Calculated properties

Hg6SeTe5 (P3m1), +1.2% shear strain between [1-100] and [0001] by DFT (PBEsol) => energy relative to the unstrained cell 0.183 meV/atom, shear stress 0.145 GPa
ReMn2AlO6 (R3) by PBE+U => net moment 0.8 μB per atom
orthorhombic GeSe by rev-vdW-DF2 (remark: doubtful) => lattice constant b 3.864 Å, lattice constant c 4.423 Å, mean distance from the Se site to its 3 nearest neighbours 2.582 Å [measured: a = 10.833, b = 3.836, c = 4.395 Å (orthorhombic alpha-GeSe, single crystal, 250.7 K, Pnma setting, single-crystal XRD, on the paper's own axes)]
PbGeO2 (P4/nmm) by DFT-LDA (remark: doubtful: it includes the strain energy of another functional's geometry) => energy of formation -1.3 eV per atom
NiAl (P2_13) by EAM (force field) => volume 12 Å³ per atom [measured: NiAl (Pm-3m): volume = 11.96 Å³/atom (diffraction)]
ordered Zr0.5Ti0.5SSe, 2D sheet by DFT (PBE) (remark: doubtful) => density of states within about 0.2 eV of the Fermi level 0.121 states/eV per atom
ordered In0.2Ga0.4Al0.4Sb (R3m), applied [11-20]–[1-100] shear of +5.4% by RPBE (remark: doubtful: the gap is so narrow that the bands may be crossed or inverted) => calculated smallest direct gap 0.156 eV
ZrGeSiN4 (Cm) by DFT (PBE) (remark: doubtful: it includes the strain energy of another functional's geometry) => energy of formation -0.5 eV per atom
3R-MoSe2 (R3m), +2% biaxial (0001) strain at constant perpendicular cell length by PBE+D3(BJ) => energy relative to the unstrained cell 10.39 meV/atom, mean in-plane stress, positive in tension 4.222 GPa
Pt (Fm-3m) by r2SCAN meta-GGA => density of states within about 0.2 eV of the Fermi level 1.754 states/eV per atom, mean Fermi velocity 4.269 10⁵ m/s, melting point 1552 K [measured: melting point = 2045 K (freezing point, IPTS-68 scale)]
ordered Ta0.25Nb1.75CN (C2) by MACE-MPA-0 (machine-learned potential) => lowest optical phonon at the zone centre (negative if imaginary) 117.1 cm⁻¹
ZrVCN (P4/mmm), at the lattice parameters of ZrNbCN by HSE06 hybrid DFT (remark: doubtful) => largest spin moment on one atom 1.650 μB
Cd5HgS3Se3 (Cm), +3% biaxial (001) strain at constant perpendicular cell length by DFT (PBEsol) => mean electron mass 0.04 electron masses
HfTa3Si4 (Pm) by MS2 => density of states within about 0.2 eV of the Fermi level 0.492 states/eV per atom
HgS (P63mc) by PET-OMat-S (machine-learned potential) => volume 27 Å³ per atom [measured: HgS (F-43m): volume = 25.05 Å³/atom (diffraction)]
fcc Pd, -1% (001) biaxial strain by GFN1-xTB (tight binding) => volume 16 Å³ per atom [measured: unstrained Pd (Fm-3m): volume = 14.75 Å³/atom (diffraction)]